Simulation summary

| compound | space group | experimental value | functional | bulk modulus B [GPa] |
|---|---|---|---|---|
| rhombohedral Bi₂Te₃ | R3̄m, rhombohedral | bulk modulus 28.1 GPa (powder, equation-of-state fit below 3.2 GPa) | r²SCAN+rVV10 | 29 |
| Ga₂In₂GeSiAs₃P | Cm, monoclinic | - | r²SCAN+rVV10 | 71 |
| Cr₂Ga₃Y₃O₁₂ | Ia3̄d, cubic | - | r²SCAN+U | 177 |
| Tl2SiTe2Se | P21/c | - | r²SCAN+rVV10 | 22 |
| In2B3Se3 | P-1 | - | DFT-r2SCAN | 11 |
| BiAl₃Ga₂Sb₃As | P1, triclinic | - | DFT-r2SCAN | 56 |
| Pt₄Ti₃MgGe₄ | P4̄3m, cubic | - | DFT-r2SCAN | 150 |
| Nb₂TaLiNa₂O₆ | Cmcm, orthorhombic | - | DFT-r2SCAN | 166 |
| Ni₃CoSi₈ | I4/mmm, tetragonal | - | DFT-r2SCAN | 179 |
| Hf₄S₇Cl | P3m1, trigonal | - | r²SCAN+rVV10 | 39 |
| inverse perovskite LiSrH3 | Pm-3m | - | r²SCAN+rVV10 | 46 |
| Y₃CaTe₄ | Pm3̄m, cubic | - | r²SCAN+rVV10 | 62 |
| Be₂SiSe₄ | I4̄, tetragonal | - | DFT-r2SCAN | 60 |
| SiO₂ | Ia3̄, cubic | SiO2 (amorphous, vitreous silica): bulk modulus 37.4 GPa (298 K) | DFT-r2SCAN | 52 |
| Nb₃YO₆ | Cm, monoclinic | - | DFT-r2SCAN | 123 |
| BCT-ZnO | - | ZnO (P63mc): bulk modulus 139.9 GPa (ultrasonics) | r²SCAN+rVV10 | 140 |
| ScTbSe₂ | Fd3̄m, cubic | - | DFT-r2SCAN | 88 |
| ScSe | P6₃/mmc, hexagonal | - | DFT-PBEsol | 92 |
| CsGeCl₃ | Cmc2₁, orthorhombic | - | r²SCAN+rVV10 | 15 |
| MgSrBa₂Te₂S₃ | P2₁/m, monoclinic | - | r²SCAN+rVV10 | 32 |
| Sr₃GeS₂ | C2/m, monoclinic | - | r²SCAN+rVV10 | 45 |
| FeSc₃ | Cmcm, orthorhombic | - | DFT-r2SCAN | 61 |
| InLa₄S₃ | Pm3̄m, cubic | - | DFT-PBEsol | 72 |
| Cu₈PbSr₃O₈ | P1̄, triclinic | - | r²SCAN+U | 71 |
| Ba4AgHgGeAs | P4/mmm | - | r²SCAN+rVV10 | 35 |
| AuIr₉Zr₈Sc₂Sb₁₀ | Cm, monoclinic | - | r²SCAN+rVV10 | 156 |
| GaGe₂SbTe₆ | P312, trigonal | - | r²SCAN+rVV10 | 26 |
| Bi2MnTiO6 | R3 | - | DFT-r2SCAN | 94 |
| HgAs | P3̄m1, trigonal | - | r²SCAN+rVV10 | 26 |
| BiAuTe3 | R3m | - | r²SCAN+D4 | 59 |
| TiRb₂O₃ | Cmce, orthorhombic | - | r²SCAN+U | 35 |
| Mo₂O₆·H₂O | Cm, monoclinic | - | DFT-r2SCAN | 48 |